Within DFT-r2SCAN, hexagonal MgTi₆S₂ [P-62m] is found to have a volume of 15.6 Å³/atom. orthorhombic PdRuHf₂P₂ [Pmm2] was studied in DFT-r2SCAN, where its volume equals 17.6 Å³/atom. tetragonal AlRu₃Cr₂ [P4/mmm] was studied in WC, where its volume equals 12.9 Å³/atom. Within MACE-MPA-0 (machine-learned potential), tetragonal Pb₂NiCoZr₂ [P-4m2] is found to have a volume of 20.3 Å³/atom. Within DFT-PBEsol, tetragonal Ag₆GeSO₈ [I4₁/amd] (-1% biaxial strain in the (001) plane) is found to have a volume of 13.4 Å³/atom. Experiment gives unstrained Ag6GeSO8 (I41/amd) a volume of 14.42 Å³/atom (diffraction). YbLa2O4I [P4/mmm] (+3% biaxial strain in the (001) plane) was studied in DFT-r2SCAN, where its volume equals 20.2 Å³/atom. C6H6N2OS2 [P21] (at 1 GPa) was studied in rVV10, where its volume equals 10.6 Å³/atom. Experimentally, C6H6N2OS2 (P21) at ambient pressure has a volume of 11.79 Å³/atom (203 K, diffraction). tetragonal CuEuSH [P4/nmm] was studied in DFT-PBEsol, where its volume equals 14.6 Å³/atom. RbTlAg2Te2 [P-3m1] (P-3m1 order with 62% unlike pairs) was studied in DFT-r2SCAN, where its volume equals 32.5 Å³/atom. triclinic C₈H₉FN₂O₃ [P-1] was studied in r²SCAN+D3(BJ), where its volume equals 8.8 Å³/atom. Ru7Rh2Ni [P3m1] (-1.5% biaxial strain in the (0001) plane) was studied in DFT-HSE06, where its volume equals 12.8 Å³/atom. orthorhombic ZnHg₂MgTe₄ [Pmm2] was studied in optB88-vdW, where its volume equals 34.4 Å³/atom. cubic platinum(II) oxide [Fm-3m] was studied in DFT-PBEsol, where its volume equals 11.8 Å³/atom. Experimentally, PtO (P42/mmc) has a volume of 12.34 Å³/atom (diffraction). rhombohedral In₂S₂Te [R3m] was studied in r²SCAN+D3(BJ), where its volume equals 25.2 Å³/atom. cubic PtVSr₂O₆ [Fm-3m] was studied in DFT-PBEsol, where its volume equals 12.0 Å³/atom. Within DFT-r2SCAN, TaMoN2 [Pmm2] (Pmm2 order with 50% unlike pairs) is found to have a volume of 10.4 Å³/atom.